Within GGA-PBEsol, vacancy-compensated La-doped Pca2₁ ZrO2, La on 6.25% of cation sites and vacancies on 1.56% of O sites (one Zr30La2O63 quasi-random supercell as a single-domain (001) film, equibiaxial strain of 0%, Voigt axes set with 1 on the long axis and 3 on the polarization vector counted from the fluorite structure) (remark: not checked against measurements) is found to have a piezoelectric constant e33 of -1.57 C/m2, a piezoelectric constant e31 of -1.49 C/m2, a piezoelectric constant e32 of -1.77 C/m2, a piezoelectric constant e15 of -0.28 C/m2 and a piezoelectric constant e24 of 0.72 C/m2.

the Σ57 (871)[-111] symmetric tilt grain boundary in bcc W was studied in r2SCAN + Landauer transport (remark: this method missed its lab check), where its specific resistance (resistance × area) equals 1.04 fΩ m², its mean electron reflectance equals 45.6 % and its Landauer–Büttiker conductance per unit area equals 0.4404 ×10¹⁵ S/m².

atomic O adsorbed on Mo(110) precovered with 11.4 O per nm² (1.75 nm² cell) was studied in RPBE//rev-vdW-DF2 (remark: the same calculation in rev-vdW-DF2 missed its lab check on clean surfaces; the layer rearranges into a lower form than its reference; the clean surface's cell may differ in width), where its ΔΔE_ads vs. clean surface (positive = weaker binding) equals 0.92 eV.

monoclinic HfO2 (P21/c) in which aluminum takes 12.5% of the metal sites by successively filling neighboring metal planes normal to the polar phase's c axis and is compensated by vacancies at 3.12% of the oxygen positions (Hf28Al4O62 periodic cell, no epitaxial constraint, relaxed lattice) was studied in GGA-PBEsol (remark: not checked against measurements), where its average high-frequency dielectric constant ε∞ equals 4.70.

Within r²SCAN, an O atom occupying a N lattice site next to a Si-on-N antisite in beta-silicon nitride (space group P63/m, hexagonal) (charge -2, on the N site with 3 Si at 1.73 to 1.74 Å, atom: N with 3 Si at 1.68 to 1.90 Å, 2.4 Å from the defect) is found to have a net Bader charge on N in the ground state of -2.28 e and a Bader charge difference Δq of N (defective minus pristine crystal) of 0.03 e.

Within r2SCAN+rVV10//rev-vdW-DF2, B2 ScZn (remark: not checked against measurements; counts from a magnetic state of an element, which rev-vdW-DF2 finds nonmagnetic) is found to have a ΔHf of -0.42 eV per atom. Measurements on it find a formation enthalpy of -83 kJ/mol (298 K, high-temperature direct synthesis calorimetry).

Within r2SCAN on r2SCAN+rVV10 geometries, a surface Ir atom (bonded to 9 Ir, and to C of the adsorbate; 1.2 Å below the adsorbate-free surface's top heavy atom) beside intact adsorbed pyrrole on Ir(111), with a quarter layer of O in fcc hollows (2×2) (coverage 0.98 per nm²) (remark: a bond of the surface opens) is found to have a net Bader charge of the iridium atom in the ground state of 0.10 e and an atoms-in-molecules (AIM) charge on Ir with the core vacancy present and its charge counted of -0.09 e.

Within HSE, Cl in an interstitial position in greenockite (cadmium(II) sulfide) (remark: a lower state may be missing; this method missed its lab check) is found to have a most positive stable charge of 1 e and a lowest stable charge state of -1 e.

Within LC-ωPBE-D3(BJ)/SMD//B3LYP-D4 with no outer waters, the aqueous equilibrium [Pt(NH3)3(H2O)]²⁺ + NH3 ⇌ [Pt(NH3)4]²⁺ + H2O (remark: the same calculation in ωB97M-V/SMD missed its lab check; the method's mean absolute error on like measurements is 8.8 log units) is found to have a lg K for complex formation at 25 °C of 12.8.

Within r2SCAN-D4//ωB97X-D3(BJ), the gas-phase electron-impact reaction e + Mg(O2CH) → Mg + O2CH⁺ + 2e with rearrangement of the cation (remark: not checked against measurements) is found to have a 0 K thermochemical threshold energy of 11.50 eV.

Within DFT-LDA, (Al + Ta)-doped rutile TiO2 (8-f.u. cell, Ti sites substituted with 1 Al and 1 Ta) (most stable configuration found, (001)-oriented film, +2% in-plane biaxial strain, Cm symmetry, axes of the ideal rutile cell, a ≤ b, monodomain, fixed strain, 0 K) (remark: the same calculation in r2SCAN+rVV10 missed its lab check; the cell is polar, so this may be a frozen ferroelectric's response; r2SCAN+rVV10 missed a lab check of how strain shifts anatase's soft mode; undoped rutile TiO2 comes out much too soft) is found to have an induced out-of-plane polarisation at a field of 1 MV/cm, in the softer sense of 8.75 μC/cm² and an electrostatic energy density stored at 1 MV/cm in the dielectrically softer direction along the film normal of 4.35 J/cm³.

The reaction Ru(tmm)(CO)3 → Ru(tmm)(CO)2* + CO* (Ru(tmm)(CO)3 = tricarbonyl(trimethylenemethane)ruthenium) at a full inhibitor layer of acetylacetone (enol) (bound by Hacac → C5H7O2* + H*; 2.6 per nm²), less one molecule per cell, on clean (001) surface of C54-type TiSi2 (A = 1.57 nm² per cell) was studied in optB88-vdW//r2SCAN+rVV10 (remark: not checked against measurements; other bonds change too; the inhibitors move aside, over an unknown barrier; the slab has a lower form), where its final-state energy with products adsorbed, relative to reactants at infinite separation equals -2.06 eV.